Simulation summary

a calculation of Ce³⁺'s light (r²SCAN+U ΔSCF and a learned potential's force constants) run on Li10BaLa4Al4SiO20 (Cm), site: La1 finished: bandwidth of each component of the Ce³⁺ emission doublet at 300 K = 223 meV
a calculation of Ce³⁺'s light (PBEsol ΔSCF and a learned potential's force constants) run on Rb2GdScO4 (P2/c) finished: bandwidth of each component of the Ce³⁺ emission doublet at 300 K = 257 meV
a calculation of Ce³⁺'s light (r²SCAN+U ΔSCF and a learned potential's force constants) run on LaLuO3 (Pnma) finished: bandwidth of each component of the Ce³⁺ emission doublet at 300 K = 305 meV
a calculation of Ce³⁺'s light (r²SCAN+U ΔSCF and a learned potential's force constants) run on Gd7 O24 Sc1 Si6 (R3) finished: bandwidth of each component of the Ce³⁺ emission doublet at 300 K = 448 meV
a calculation of Ce³⁺'s light (r²SCAN+U ΔSCF and a learned potential's force constants) run on Gd4 O12 Si3 (R3), site: Gd4 finished: bandwidth of each component of the Ce³⁺ emission doublet at 300 K = 501 meV
a calculation of Ce³⁺'s light (r²SCAN+U ΔSCF and a learned potential's force constants) run on Gd1 La1 O5 Si1 (P21/c) finished: bandwidth of each component of the Ce³⁺ emission doublet at 300 K = 350 meV
a calculation of Ce³⁺'s light (r²SCAN+U ΔSCF and a learned potential's force constants) run on Gd9 La7 O40 Si8 (P1), site: La1 finished: bandwidth of each component of the Ce³⁺ emission doublet at 300 K = 335 meV